formula & space group & system & functional & remark & result & experiment \\
\hline
ordered Ta$_{0.5}$Nb$_{0.5}$ & Cmmm, No. 65 & same cell size and shape as TaMo & PET-OMat-S (machine-learned potential) & - & K$_{0}$ 241 GPa & - \\
ferroelectric orthorhombic ZrO$_{2}$ & - & - & LDA & - & V/N 11.0 Å^3/atom & volume = 11.28 Å³/atom (diffraction) \\
Al$_{3}$NO$_{3}$ & R$\bar{3}$m, No. 166 & uniaxial strain ε = +2% along [0001] & PBEsol & - & lattice parameter along the a axis 5.611 Å; unit-cell parameter c 14.28 Å; ρ$_{calc}$ 3.658 g/cc; avg. NN distance r$_{NN}$ 1.864 Å; shortest Al–neighbor distance in the first coordination shell 1.842 Å; d$_{max}$ from Al to its first coordination shell 1.986 Å & unstrained Al3NO3 (cubic, Fd-3m): density = 3.78 g/cm³ (calculated from lattice parameter) \\
berndtite (SnS$_{2}$) & P$\bar{3}$m1, No. 164 & [1$\bar{1}$00]–[0001] shear strain: +1.8% & PBE0 & - & theoretical E$_{g}$^dir 3.409 eV & unstrained SnS2 (CdI2 type, P-3m1): smallest direct gap = 2.88 eV (single crystal, forbidden direct transitions, optical absorption) \\
AlMn & Pm$\bar{3}$m, No. 221 & - & MACE-MPA-0 (machine-learned potential) & not the ground state & ΔH$_{f}$ -0.28 eV per atom & AlMn (phase not stated): formation enthalpy = -43.4 kJ/mol \\
fergusonite YNbO4 & C2/c & -1.6% uniaxial strain along [100] & PBEsol & - & lattice parameter along the a axis 6.884 Å; b lattice parameter 10.94 Å; unit-cell parameter c 5.035 Å; ρ$_{calc}$ 5.659 g/cc; avg. NN distance r$_{NN}$ 1.951 Å; shortest O–neighbor distance in the first coordination shell 1.853 Å & YNbO4 (C2/c): a = 7.645, b = 10.999, c = 5.317 Å (structure refinement by Weitzel & Schröcke, on the paper's own axes); unstrained YNbO4 (C2/c): density = 5.52 g/cm³ \\
Cu$_{2}$GaAlO$_{4}$ & P$\bar{3}$m1, No. 164 & - & PBE & doubtful & harmonic mean of the directional hole effective masses 4.103 m_e & - \\
Ti2Pt2GeSi & R3m & +1.6% biaxial strain in the (0001) plane & rSCAN & doubtful: it includes the strain energy of another functional's geometry & E$_{strained}$ − E$_{unstrained}$ 14.37 meV per atom & - \\
WMoS$_{2}$Se$_{2}$ & Pm, No. 6 & -1.5% biaxial strain parallel to (001) & PBE+D3(BJ) & - & lattice parameter along the a axis 5.492 Å; b lattice parameter 3.170 Å; unit-cell parameter c 6.472 Å; ρ$_{calc}$ 7.710 g/cc; avg. NN distance r$_{NN}$ 2.436 Å; shortest W–neighbor distance in the first coordination shell 2.392 Å & - \\
W2MoCrN4 & Cm & -1.5% biaxial strain in the (100) plane & PBE & doubtful & density of states within about 0.2 eV of the Fermi energy 0.557 states/eV per atom; E$_{strained}$ − E$_{unstrained}$ 9.921 meV per atom; average in-plane stress (σ$_{xx}$ + σ$_{yy}$)/2 (tensile > 0) -10.15 GPa & - \\
PbF2 & Fm-3m & +2.4% biaxial strain in the (001) plane, other dimensions held & PET-OMAD-S (machine-learned potential) & - & E$_{strained}$ − E$_{unstrained}$ 8.965 meV per atom; average in-plane stress (σ$_{xx}$ + σ$_{yy}$)/2 (tensile > 0) 3.454 GPa & - \\
ordered ZnTe0.25S0.25Se0.5 & P3m1 & - & r2SCAN & - & lattice parameter along the a axis 4.035 Å; unit-cell parameter c 39.74 Å; ρ$_{calc}$ 5.148 g/cc; avg. NN distance r$_{NN}$ 2.435 Å; shortest Te–neighbor distance in the first coordination shell 2.560 Å; d$_{max}$ from Te to its first coordination shell 2.639 Å & - \\